DFT results

[r²SCAN] AlCuNbPt [F-43m]: electronic DOS in a window of about ±0.2 eV centered on the Fermi energy = 0.547 states/eV per atom, average electron speed at the Fermi level = 4.212 10⁵ m/s, isotropic shear modulus μ (Hill approximation) = 33.73 GPa, Hill-averaged Young's modulus = 95.62 GPa, elastic constant C11 = 207.3 GPa, elastic constant C12 = 185.9 GPa
[BEEF-vdW] W2MoC2Si [Cm]: electronic DOS in a window of about ±0.2 eV centered on the Fermi energy = 0.245 states/eV per atom
[HISS] HfTi2N2 [Immm], at 10 GPa: mean atomic volume = 11.6 Å^3/atom
[SOGGA] TiNbMo2O6 [R3]: electronic DOS in a window of about ±0.2 eV centered on the Fermi energy = 0.646 states/eV per atom, spin polarization ratio near the Fermi energy = -24.39 %, largest local magnetic moment (spin contribution) = 1.066 μ_B
[PBEsol] AsGa2N2Sb [P3m1]: ΔH_f = 0.20 eV/atom
[HSE06] Ge3Pb2 [R3m]: mean atomic volume = 29.9 Å^3/atom
[SevenNet-l3i5 (machine-learned potential)] AgBiOTe [P4/nmm]: isotropic shear modulus μ (Hill approximation) = 19.91 GPa, Hill-averaged Young's modulus = 54.36 GPa, elastic constant C11 = 106.7 GPa, elastic constant C12 = 60.12 GPa, elastic constant C13 = 49.21 GPa, elastic constant C33 = 83.87 GPa
[PBEsol] BaGa2In2Mg4Sr [Amm2]: mean atomic volume = 26.2 Å^3/atom
[PET-OMat-S (machine-learned potential)] C2GaSnV4 [P-6m2], on the lattice of V4GaGeC2 (remark: without LO-TO splitting): ω_max(Γ) = 705 1/cm
[RPA@r2SCAN] BCK [P6_3/mmc]: ΔH_f = 0.15 eV/atom
[HSE06] MnNi [Pmmn]: mean atomic volume = 10.2 Å^3/atom [experiment: MnNi (P4/mmm): volume = 11.89 Å³/atom (diffraction)]
[HISS+SOC] AsBiSeTe2 [R-3m]: calculated minimum direct band gap = 0.169 eV
[MS1] Al2NiRu [Fm-3m]: mean atomic volume = 12.5 Å^3/atom
[BLYP] Pt2ZnZr [P4/mmm]: ΔH_f = -0.72 eV/atom
[PBEsol] PdPt2Sn [P4/mmm]: mean atomic volume = 15.9 Å^3/atom
[PBEsol] FeB-type HfSi [Pnma]: electronic DOS in a window of about ±0.2 eV centered on the Fermi energy = 0.221 states/eV per atom, energy relative to the Cmcm phase = -2.15 meV atom⁻¹
[PET-OMat-S (machine-learned potential)] As2PbZn [R3m] (remark: without LO-TO splitting): ω_max(Γ) = 208 1/cm
[optB88-vdW] rutile ruthenium oxide, +2% biaxial strain in the (110) plane: electronic DOS in a window of about ±0.2 eV centered on the Fermi energy = 0.594 states/eV per atom
[PET-OMat-S+D3(BJ) (machine-learned potential)] CdZn2SeTe2 [P3m1]: lowest zone-centre optic mode frequency (negative when imaginary) = 28.02 1/cm
[PET-OMat-S (machine-learned potential)] Ga2AsBi [I-42d]: mean atomic volume = 28.3 Å^3/atom
[r2SCAN+D3(BJ)] HfSSe [P3m1], -1.6% biaxial strain in the (0001) plane: calculated minimum direct band gap = 1.239 eV
[HSE06] SrMn2Bi2 [P-3m1], on the lattice of CaMn2Bi2: lowest zone-centre optic mode frequency (negative when imaginary) = 52.30 1/cm
[PET-OMAD-S+D3(BJ) (machine-learned potential)] LiSSeY [R3m]: bulk elastic modulus = 53 GPa
[vdW-DF-cx] Mn2FeGe [P4/mmm]: ΔH_f = -0.10 eV/atom
[PBEsol] Cs2S2Te [Cmc2_1] (remark: doubtful): static ε_r = 10.4
[PBEsol] BeS4Zn3 [R3m], +0.8% uniaxial strain along [1-100]: mean atomic volume = 18.0 Å^3/atom
[HSE06] RbTaF6 [Fm-3m], +1% uniaxial strain along [001]: calculated minimum direct band gap = 8.797 eV
[MACE-MPA-0 (machine-learned potential)] SnPtO4 [I41md]: mean atomic volume = 12.0 Å^3/atom
[DD-RSH-CAM] Br6SrTh [C2/m]: calculated electronic band gap = 6.46 eV
[PBEsol] Ba2IPt [P2_1/m]: calculated electronic band gap = 0.00 eV
[LDA] BaCa3O4 [P4/mmm] (remark: without LO-TO splitting): ω_max(Γ) = 515 1/cm
[SCAN] Al4Ti [I4/mmm]: mean atomic volume = 16.1 Å^3/atom